Simulation summary

cubic K3AlF6, ε_biax = +1% in the (001) plane by GW (G0W0@r²SCAN) => calculated smallest direct gap 10.48 eV
MgHg3Se4 [Pc, #7], +2% axial strain in the [001] direction by HSE12s => calculated smallest direct gap 0.653 eV
H2Mg2O3 [P-3m1, #164] by BEEF-vdW => calculated smallest direct gap 3.493 eV
As2O3 [R3m], -1% uniaxial strain along [1-100] by HSE06+D3 => calculated smallest direct gap 4.619 eV, hole mass (harmonic mean over directions) 1.247 m_e, energy relative to the unstrained cell 0.793 meV/atom, uniaxial stress, positive in tension -1.293 GPa [measured: unstrained As2O3 (monoclinic, P21/c): band gap 4.0 eV]
15R-ZnS, +0.75% axial strain in the [0001] direction by vdW-DF-C09 => calculated smallest direct gap 2.191 eV [measured: unstrained ZnS (F-43m): band gap 3.7 eV (295 K, optical transmission)]
MgAgAs-type TiPtGe by HSE06 => calculated smallest direct gap 2.575 eV, hole mass (harmonic mean over directions) 0.583 m_e
Ba2LaTaO6 [R-3, #148] by RS-DDH => calculated smallest direct gap 5.703 eV
Ge3SiC4 [P-6m2, #187], +1% axial strain in the [11-20] direction by GW (G0W0@r²SCAN) => calculated smallest direct gap 2.127 eV